{"formula": "K2PbGeBr6", "sg": "R3, #146", "case": "under 1.5 GPa pressure", "xc": "DFT-LDA", "computed E_g (direct) [eV]": 1.893}
{"formula": "InGaAl2P4", "sg": "P-4m2, #115", "xc": "r2SCAN0", "computed E_g (direct) [eV]": 3.243}
{"formula": "Zn2ScIn3O8", "sg": "R-3m", "xc": "DSH", "computed E_g (direct) [eV]": 4.633}
{"formula": "RbRhS2", "sg": "R3m, #160", "xc": "HSE", "computed E_g (direct) [eV]": 2.426}
{"formula": "Sr2CdO3", "sg": "Immm, #71", "xc": "mTASK", "computed E_g (direct) [eV]": 3.790}
{"formula": "HgBe3S3Se", "sg": "R3m, #160", "case": "under uniaxial strain of +2% in the [11-20] direction, other dimensions fixed", "xc": "r²SCAN", "computed E_g (direct) [eV]": 1.646}
{"formula": "MgTiN2", "sg": "R-3m, #166", "case": "+3% (0001) biaxial strain", "xc": "revM06", "computed E_g (direct) [eV]": 4.306}
{"formula": "TiHf2S4Se2", "sg": "P-3m1, #164", "xc": "HISS", "computed E_g (direct) [eV]": 1.094}
{"formula": "GeSiN2O", "sg": "Cm, #8", "xc": "PBE0", "computed E_g (direct) [eV]": 6.350}
{"formula": "ordered Cd0.2Zn0.8S", "sg": "R3m, #160", "xc": "TPSSh", "computed E_g (direct) [eV]": 2.489, "measured": "Cd0.2Zn0.8S (alloy, F-43m): band gap 3.25 eV (film, 190 nm, optical absorption)"}
{"formula": "GaB4P4Sb", "sg": "I-4, #82", "xc": "HSE", "computed E_g (direct) [eV]": 2.379}
{"formula": "Cd2SnO4", "sg": "C2/m", "xc": "HISS", "computed E_g (direct) [eV]": 2.915, "directional harmonic mean hole mass ⟨1/m_h*⟩⁻¹ [m₀]": 1.642}
{"formula": "BaPtSeO6", "sg": "P312, #149", "xc": "GW (G0W0@HSE06)", "computed E_g (direct) [eV]": 4.748}
{"formula": "Ba2MgTe2I2", "sg": "I4/mmm", "xc": "GGA-PBEsol", "computed E_g (direct) [eV]": 1.485}
{"formula": "ordered Al0.6In0.4As", "sg": "Imm2, #44", "xc": "WC", "computed E_g (direct) [eV]": 0.840}
{"formula": "ordered Ge0.625Si0.375", "sg": "Pm, #6", "xc": "PBEsol0", "computed E_g (direct) [eV]": 1.508}
{"formula": "MgCa2S3", "sg": "Immm", "xc": "HSE", "computed E_g (direct) [eV]": 4.281, "directional harmonic mean hole mass ⟨1/m_h*⟩⁻¹ [m₀]": 0.536}
{"formula": "LiScPtSi", "sg": "F-43m, #216", "case": "+2% (001) biaxial strain", "xc": "DSH", "computed E_g (direct) [eV]": 1.761}
{"formula": "Tl2PbCl6", "sg": "P-3m1", "xc": "GGA-PBEsol", "computed E_g (direct) [eV]": 1.135}
{"formula": "Ag2SiS2Te", "sg": "Imm2, #44", "xc": "HSE", "computed E_g (direct) [eV]": 1.688, "directional harmonic mean hole mass ⟨1/m_h*⟩⁻¹ [m₀]": 0.357}
{"formula": "ZnPbSn2P3Sb", "sg": "P1, #1", "case": "ε_biax = +1% in the (100) plane, all other strains zero", "xc": "GAM", "remark": "doubtful: the gap is so narrow that the bands may be crossed or inverted", "computed E_g (direct) [eV]": 0.821}
{"formula": "Na2InGaTe4", "sg": "I-4", "xc": "HISS", "computed E_g (direct) [eV]": 2.509}
{"formula": "ordered InP0.875As0.125", "sg": "P3m1, #156", "xc": "HSEsol", "computed E_g (direct) [eV]": 1.036}
{"formula": "Ag3VS2Se2", "sg": "Cmm2, #35", "case": "lattice parameters set to Na3VS2Se2 values", "xc": "RS-DDH", "computed E_g (direct) [eV]": 2.799}